Computed values

crystal	symmetry	system	method	remark	result	observed
K₂CuP	Cmcm	-	PBE	-	average volume per atom 26.9 A^3/atom	-
CrSI	Pmmn	-	r2SCAN+rVV10	-	ΔE_f -0.86 eV atom⁻¹	-
Ca(OH)2	P-3m1	-	an optimally tuned hybrid (PBE-based)	-	calculated smallest vertical gap minus fundamental gap at the optimally tuned hybrid level 0.00 eV; tuned short-range exact-exchange mixing parameter 37.6 %; second central moment of the Wannier function used in the tuning procedure 1.11 Å²	-
SrMn₂Bi₂	P3̄m1	-	r2SCAN	-	net magnetic moment μ 0.00 μ_B/atom	-
CoFeSiO₄	Imma	element: Fe	PBEsol+U+V (U and V by linear response)	-	maximum atomic moment m_max within PBEsol+U+V 3.47 μ_B	-
C₁₀S₄Cl₄	P1̄	-	r2SCAN+D4	-	density ρ 2.07 g/cm^3; energy above the lowest-energy combination of other phases 188 meV atom⁻¹	-
ScOsBe₂B₂	Cmmm	spin-restricted	r2SCAN	-	ΔE_f -0.30 eV atom⁻¹	-
NiMnAl₂O₆	R3	-	r2SCAN+U	-	energy above the lowest-energy combination of other phases 18 meV atom⁻¹	-
Li₄(PO₄)F	P2₁	-	r2SCAN	-	ΔE_f -2.70 eV atom⁻¹	-
Ag₂CuAsS₄	Pmn2₁	-	HSE06	-	calculated bandgap energy 1.21 eV	-
SrPdF₄	P4₂/mmc	-	r2SCAN	-	calculated bandgap energy 0.87 eV	-
CoNi₃B₂	Fmm2	-	r2SCAN	-	density ρ 8.30 g/cm^3; energy above the lowest-energy combination of other phases 21 meV atom⁻¹; cohesive energy 5.42 eV atom⁻¹; N(E_F) 0.49 per eV per atom	-
Ag₂CoO₂	P3̄m1	-	r2SCAN	-	ΔE_f -0.79 eV atom⁻¹	-
Li₃Nd₂ErSe₂S₄	P3̄m1	-	HSE06	4f levels left out	calculated direct gap E_g^dir 3.20 eV; calculated energy gap including spin-orbit interaction 2.13 eV	-
La₄O₄Te₃I₄	P2	-	r2SCAN+rVV10	-	average volume per atom 31.0 A^3/atom	-
β-Li₂TiO₃	-	-	r2SCANh	-	average volume per atom 8.7 A^3/atom	volume 8.86 Å³/atom (diffraction)
KMnO₂	Pmc2₁	-	r2SCAN	-	maximum on-site magnetic moment 3.17 μ_B; saturation magnetization 0.00 T; energy by which FM order is favored over the best competing order -77 meV per magnetic atom	-
Cu₇O₈	R3̄m	-	r2SCAN	-	calculated bandgap energy 0.00 eV	-
Rb₂CaMgF₆	Fm3̄m	-	r2SCAN	-	ΔE_f -3.64 eV atom⁻¹	-
EuGd₂O₄	Cmcm	-	PBE	-	density ρ 8.16 g/cm^3; energy above the lowest-energy combination of other phases 52 meV atom⁻¹; cohesive energy 6.33 eV atom⁻¹; N(E_F) 0.26 per eV per atom	-
Ta2VC2	Cmcm	-	r2SCAN	-	average volume per atom 11.6 A^3/atom	-
Ca₂CdCl₆	C2/c	-	r2SCAN+rVV10	-	density ρ 2.95 g/cm^3; energy above the lowest-energy combination of other phases 71 meV atom⁻¹; cohesive energy 3.79 eV atom⁻¹	-
KCuPd2O4	P42/mmc	-	r2SCAN	-	density ρ 6.77 g/cm^3; cohesive energy 3.81 eV atom⁻¹; N(E_F) 0.127 per eV per atom	-
KNa₂ZnH₅	I4/mcm	-	r2SCAN	-	average volume per atom 13.7 A^3/atom	-
CsVTeO₆	Imma	-	r2SCAN	-	density ρ 5.36 g/cm^3; energy above the lowest-energy combination of other phases -10 meV atom⁻¹; cohesive energy 4.60 eV atom⁻¹	-
KSmO2	R-3m	-	HSE06	4f levels left out	calculated direct gap E_g^dir 5.43 eV	-
MoSeO₅	Cm	-	r2SCAN	-	density ρ 3.60 g/cm^3; energy above the lowest-energy combination of other phases 54 meV atom⁻¹; cohesive energy 4.63 eV atom⁻¹	-
CaLaMn₂Si₂	P4mm	-	r2SCAN	-	calculated bandgap energy 0.00 eV	-
Mg₂CoNi₃	P6₃/mmc	-	PBE	-	net magnetic moment μ 0.33 μ_B/atom	-
YHfF7	Cmcm	-	r2SCAN	-	net magnetic moment μ 0.00 μ_B/atom	-
Rb₃SbSe₃	P2₁3	-	HSEsol	-	calculated bandgap energy 3.11 eV	-
Ta₉B₄C₇	R3̄m	-	r2SCAN	-	density ρ 13.87 g/cm^3; energy above the lowest-energy combination of other phases 17 meV atom⁻¹; cohesive energy 8.17 eV atom⁻¹; N(E_F) 0.24 per eV per atom	-